Simulation summary

| Crystal | Space group | System | Method | Remark | Result | experimental value |
|---|---|---|---|---|---|---|
| Ag4Al5 | P-1 | Li substituting for Ag (site 1 of 2), 1 in 16 | r2SCAN | - | density of states within about 0.4 eV of the Fermi level 0.316 states/eV per atom | - |
| Rb4KF5 | Immm | neutral F-site vacancy (site 2 of 3), vs. pure elements, 30 atoms/cell | HSE06 | doubtful: it includes the strain energy of another functional's geometry | defect formation energy 6.34 eV | - |
| Y2PtNi3Si4 | P-4m2 | Bi incorporated on the Si sublattice (site 1 of 3), 1/16 substitution | r2SCAN | - | lattice constant a 4.009 Å; lattice constant c 9.684 Å; mean distance from the doped site to its 4 nearest neighbours 2.481 Å; change in volume per atom 2.558 % | - |
| Mg7Ga4 | P-6m2 | neutral Ga-site vacancy (10-fold site), supercell of 33 atoms | PBEsol | - | density of states within about 0.4 eV of the Fermi level 0.348 states/eV per atom | - |
| Mg4NiB15 | Cm | intermediate pair | r²SCAN+rVV10 | doubtful | interaction energy of the pair (negative for attraction) -0.295 eV | - |
| Sr3MgCd3La | I4/mmm | - | r2SCAN | - | volume 32.8 Å³ per atom | - |
| MoNiAu2 | P4mm | neutral Mo-on-Ni antisite, 32-atom cell | HSE06 | doubtful: the cells may differ in a second way, such as a distortion that only some of them made, so their differences needn't come from the stated change | density of states within about 0.4 eV of the Fermi level 0.453 states/eV per atom | - |
| CoCrFeO4 | Imma | neutral antisite Co on the Cr sublattice, vs. pure elements, 28 atoms/cell | r2SCAN | not the ground state | defect formation energy 3.12 eV | - |
| Sn5Ge5Si2 | P3m1 | - | HSE06 | - | calculated gap between filled and empty levels 0.122 eV | - |
| LaAuZnAs2 | P3m1 | - | MACE-MPA-0 (machine-learned potential) | - | volume 23.1 Å³ per atom | - |
| Ag4TeS5 | I4/m | - | HSE06 | doubtful: it includes the strain energy of another functional's geometry | energy of formation 0.08 eV per atom | - |
| half-Heusler LiMgN | - | Cd incorporated on the Li sublattice, 1/16 substitution | HSE06 | - | calculated widest gap near the Fermi level 2.905 eV; calculated gap between filled and empty levels 0.000 eV | undoped LiMgN (alloy, Fm-3m): band gap 3.3 eV |
| Ba2MgAu6Si | R-3m | - | r2SCAN | doubtful | density of states within about 0.2 eV of the Fermi level 0.342 states/eV per atom | - |
| Ti3Ru4Al | Pmmm | - | r2SCAN | - | density of states within about 0.4 eV of the Fermi level 0.384 states/eV per atom | - |
| AgCu2Al2 | P4/mbm | (100) surface plane, slab thickness = 7.1 Å | LDA | - | density of states within about 0.2 eV of the Fermi level 0.254 states/eV per atom | - |
| K4HClBr2 | P2/m | O incorporated on the Cl sublattice, 1/4 substitution | HISS | doubtful | calculated widest gap near the Fermi level 3.356 eV | - |
| VZn2Ga | P4/mmm | - | PBEsol | - | density of states within about 0.4 eV of the Fermi level 0.411 states/eV per atom | - |
| Ag2SiTe3 | Cmc2_1 | (010) surface plane, slab thickness = 11.4 Å | HSE12s | - | calculated smallest direct gap 1.561 eV | - |
| La8SiGe5 | I-4 | - | r2SCAN | - | lattice constant a 9.391 Å; lattice constant c 9.382 Å | - |
| Ga5Al3As2Sb6 | Pm | - | HSE06 | - | calculated widest gap near the Fermi level 0.589 eV; calculated gap between filled and empty levels 0.589 eV | - |
| SrCaMg6 | P4/mmm | - | PET-OMat-S (machine-learned potential) | - | elastic Debye temperature 281.5 K | - |
| Mg5Ni | P4/mmm | (110) surface, 6.6 Å film | HSE06 | doubtful: it includes the strain energy of another functional's geometry | surface energy 0.87 J/m² | - |
| Sb2STe2 | P2/m | sheet, 1-layer | PET-OMAD-S+D3(BJ) (machine-learned potential) | - | energy of formation -0.04 eV per atom | - |
| MgHg3Se4 | I-42m | In incorporated on the Hg sublattice (site 1 of 2), 1/12 substitution | HSE06 | doubtful: it includes the strain energy of another functional's geometry | substitution energy -0.19 eV | - |